First-principles data

Crystal	Space group	System	Method	Remark	Calculated band gap [eV]	experiment
RbSn2BrF4	Fmm2	-	r2SCAN+rVV10	-	3.35	-
O6 Pd1 Sr2 Ti1	P-62c	-	HSE06	-	3.41	-
Sr(OH)2	P-3m1	-	HSE06	-	5.63	-
Mg2 O4 Si1	Cmc21	-	HSE06	-	6.79	Mg2 O4 Si1 (forsterite, Pnma): band gap 8.4 eV (single crystal)
Br3 Sb1 Zn3	R3m	-	HSE06	-	2.07	-
Br1 Cu5 Te2	Pnma	-	r2SCAN	-	0.37	-
Ag1 F6 Ta1	R-3	-	r2SCAN	-	4.19	-
defect chalcopyrite CdIn2Te4	I-4	-	an optimally tuned hybrid with spin-orbit coupling	-	1.59	band gap 1.26 eV
Bi1 Br1 S1	P4/nmm	-	HSE06	-	1.26	Bi1 Br1 S1 (Pnma): optical gap 1.96 eV (optical absorption)
Ba1 Se3 Zr1	Cmc21	-	HSE06	-	0.12	-
K2LuScS4	P2/m	-	DD-r2SCANH with spin-orbit coupling	-	3.62	-
O1 Sr1	P63/mmc	-	optB86b-vdW	-	3.44	O1 Sr1 (Fm-3m): band gap 5.8 eV
ordered Rb0.4Na0.6NbO3	R3c	-	r2SCAN+rVV10	-	2.91	-
silver subfluoride (Ag2F)	-	-	r2SCAN	-	0.00	band gap 0 eV (a metal, no gap)
LiTaTeO6	R3	-	r2SCAN	-	3.16	-
In2 Sb1 Te1	P4/mmm	-	r2SCAN+rVV10	-	0.00	-
TaOBr3	Immm	-	DD-r2SCANH with spin-orbit coupling	-	3.87	-
Pt1 Tl2	I4/mcm	-	PBEsol	-	0.00	band gap 0 eV (C16, a metal, no gap)
Br2 P2 S1	P2/c	-	HSE06	-	2.39	-
BaSnBrCl3	P21/m	-	HSE06	-	4.06	-
As1 K1 Sn1	P63mc	-	HSE06 with spin-orbit coupling	-	0.78	band gap 0.65 eV (powder, diffuse reflectance)
CaMg5P4	P-3m1	-	DD-RSH-CAM	-	2.15	-
Ga1 In1 Te4 Zn1	I-4	start: r²SCAN	GW (G₀W₀@r2SCAN)	-	1.67	-
Ba1 Br3 Cl1 Pb1	P21/m	-	r2SCAN	-	3.70	-
N4 Sr1 Ta2	P2/m	-	r2SCAN	-	0.77	-
Ac1 O2 Pr1 Te1	Cmcm	-	r2SCAN	4f levels left out	2.48	-
Ba1 Ga2 Se6 Si1	P1	-	HSE06	-	3.15	Ba1 Ga2 Se6 Si1 (trigonal, R3): band gap 2.88 eV
F6 Ir1 Na2 Tl1	R3	-	r2SCANh	-	3.90	-
Ba1 Ge1 Pd2	Pmmn	-	r2SCAN	-	0.00	-
Cs2YAcS4	R-3m	-	HSE06	-	3.29	-
H2 Na1 Pd1	P4/mmm	-	r2SCAN	-	0.00	-
ZrPoTe2Cl6	P2	-	HSE06+D3	-	1.99	-